Calculated properties

* monoclinic zirconium(IV) oxide: DFT-HSE06 theoretical band gap 5.29 eV; vs experiment: band gap = 5.5 eV
* hcp Ag in P63/mmc: DFT-r2SCAN volume 17.3 Å³/atom; vs experiment: volume = 17.81 Å³/atom (diffraction)
* MgZn3Te4 in I-42m, No. 121, temperature: 300, bands: hse06, carriers: electrons, doping: 18: perturbation theory (r²SCAN) electronic permittivity, as AMSET was given it 7.0
* BaLu2O4 in Pnma, No. 62: Boltzmann equation in r²SCAN share of the lattice thermal conductivity that is tunnelling between modes at 300 K by the Boltzmann equation in r2SCAN 5.60 %, ratio of the best direction's lattice thermal conductivity to the worst's at 300 K by the Boltzmann equation in r2SCAN 2.33, lattice thermal conductivity in its worst direction at 300 K by the Boltzmann equation in r2SCAN 4.69 W/(m K), mean width of the phonons, as a share of their frequency, at 300 K by the Boltzmann equation in r2SCAN 2.10 %, mean lattice thermal conductivity at 300 K by the Boltzmann equation in r2SCAN 6.99 W/(m K)
* MgNi4O8 in R-3m: r²SCAN+U lowest thermal expansion in any direction at 300 K by r2SCAN+U 5.2 10⁻⁶/K, highest thermal expansion in any direction at 300 K by r2SCAN+U 9.8 10⁻⁶/K
* Fe6CoSi in P4/mmm, No. 123: DFT-r2SCAN volume 11.4 Å³/atom
* SrRhGe2 in Cmcm, No. 63, (150)-oriented surface: DFT-r2SCAN surface energy 0.84 J/m2
* Ba3CrN3 in P6_3/m, No. 176: DFT-r2SCAN share of the positive part of the expansion at 300 K that modes with a negative Grüneisen parameter cancel, by r2SCAN 2 %, mean linear thermal expansion at 300 K in the full quasi-harmonic approximation by r2SCAN 14.1 10⁻⁶/K